Simulation summary

compound & space group & system & theory & remark & result & experimental value \\
\hline
Cd2HfAlPd4 & P4/mmm & superlattice period 1 + 1 & HSE & - & near-Fermi-level density of states (DOS, window half-width ≈ 0.4 eV) 0.360 states/eV per atom & - \\
Sc4Au2TlCd & P4/mmm & 2 + 2 superlattice & HSE & - & near-Fermi-level density of states (DOS, window half-width ≈ 0.4 eV) 0.501 states/eV per atom & - \\
PrFeGe3 & I4mm & - & GGA-PBEsol & - & net magnetization 0.34 μB/atom & - \\
Ti2ZnN & Cmcm & - & SevenNet-0 (machine-learned potential) & - & formation enthalpy -1.12 eV per atom & - \\
AgLaPdPtAl2 & P2/c & superlattice period 2 + 2 & r2SCAN+SOC & - & formation enthalpy -0.82 eV per atom & - \\
SrPtSi2Ge & I4mm & - & GGA-PBEsol & - & calculated energy gap 0.00 eV & - \\
ReGaSi & P4/nmm & - & r²SCAN & - & formation enthalpy -0.33 eV per atom & - \\
cobalt monoselenide (CoSe) & - & 2D form, parallel bilayer, Se-on-Se stacking & EV93 & - & WF 3.94 eV & - \\
MgCdS2 & I-42d & - & GGA-PBEsol & - & formation enthalpy -1.02 eV per atom & - \\
SmScP2 & R-3m & - & LDA & - & near-Fermi-level density of states (DOS, window half-width ≈ 0.4 eV) 2.294 states/eV per atom; spin polarization near EF 88.82 %; largest single-site spin moment (m_max) 5.311 μ_B & - \\
HfZrTiAlN & Pmma & superlattice period 2 + 2 & HSE & - & volume 15.9 Å^3/atom & - \\
SnPbBi2O4Cl2 & Amm2 & - & LDA & - & effective mass of electrons 0.29 m_0 & - \\
Li4Ag & I4/m & - & GGA-PBEsol & - & near-Fermi-level density of states (DOS, window half-width ≈ 0.4 eV) 0.380 states/eV per atom & - \\
Cr3Si-type triniobium aluminide & - & - & r²SCAN & - & formation enthalpy -0.23 eV per atom & formation enthalpy = -77 kJ/mol (powder, 298 K, Knudsen effusion vapour pressure) \\
zinc tin trioxide (ZnSnO3) & - & 2D form, bilayer, 180° twist, O above subsurface O & r2SCAN+D3(BJ) & doubtful & WF 5.48 eV & - \\
Y2NiRh & Pmma & 1 + 1 superlattice & GGA-PBEsol & - & K0 92 GPa & - \\
Ta2Zr2In2AlGa & P4mm & superlattice period 2 + 2 & GGA-PBEsol & doubtful: differences from other cells or methods may come from unequal k-meshes, smearings or other settings & near-Fermi-level density of states (DOS, window half-width ≈ 0.4 eV) 0.461 states/eV per atom & - \\
La2Ir2AlGa2 & Cm & - & HSE & doubtful: it includes the strain energy of another functional's geometry & formation enthalpy -0.86 eV per atom & - \\
Y2InGaC2O2 & P3m1 & 2 + 2 superlattice & GGA-PBEsol & - & volume 14.4 Å^3/atom & - \\
Fe2CoNi & Pmmm & - & GGA-PBEsol & doubtful & near-Fermi-level density of states (DOS, window half-width ≈ 0.4 eV) 1.099 states/eV per atom; spin polarization near EF -37.81 % & - \\
K2ScInO4 & P-6m2 & superlattice period 2 + 2 & HSE & - & 50th-percentile optical transition energy 10.45 eV & - \\
AgPtCu2 & P2/c & superlattice period 4 + 4 & GGA-PBEsol & - & formation enthalpy -0.01 eV per atom & - \\
CsAuTe & Cmcm & - & LDA & - & harmonic average of the effective mass of holes over crystal directions 0.648 m_0 & - \\
Ta2WFe & P4/mmm & - & GGA-PBEsol & - & net magnetization 0.17 μB/atom & - \\